Calculated properties

ScInN2 (space group R-3m), -0.75% uniaxial strain along [0001]
functional: PET-MAD-S 1.6 (machine-learned potential)
E_strain: 0.718 meV atom⁻¹
σ (uniaxial, tension positive): -2.550 GPa

monoclinic Ag2 Pd1 Sn1 (space group Pm), +1.6% uniaxial strain along [100]
functional: r²SCAN+rVV10
mean atomic volume: 18 Å³ per atom

orthorhombic Pb2 S1 Se1 (space group Pmm2), +1% uniaxial strain along [010]
functional: WC
remark: doubtful
mean atomic volume: 28 Å³ per atom

rhombohedral Mg1 O2 Zn1 (space group R-3m), -2% uniaxial strain along [0001]
functional: DFT-r2SCAN
E_strain: 3.563 meV atom⁻¹
σ (uniaxial, tension positive): -5.944 GPa

tetragonal Mn3 S2 Se1 (space group I-4m2), spins ferromagnetic
functional: DFT-PBEsol
net magnetic moment μ: 2.4 Bohr magnetons per atom

2H-Si
functional: AM05
theoretical band gap: 0.4 eV
measured: band gap = 1.2 eV (4-layer polytype, optical transmission)

monoclinic C3 Pb5 Si2 (space group Cm)
functional: DFT-PBEsol
remark: doubtful
DOS near E_F (about ±0.2 eV): 0.352 states/eV per atom

B1 PbS, +4.5% uniaxial strain along [110], other dimensions held
functional: DFT-PBE
lowest ω_opt(Γ) (< 0 if imaginary): -74.43 cm⁻¹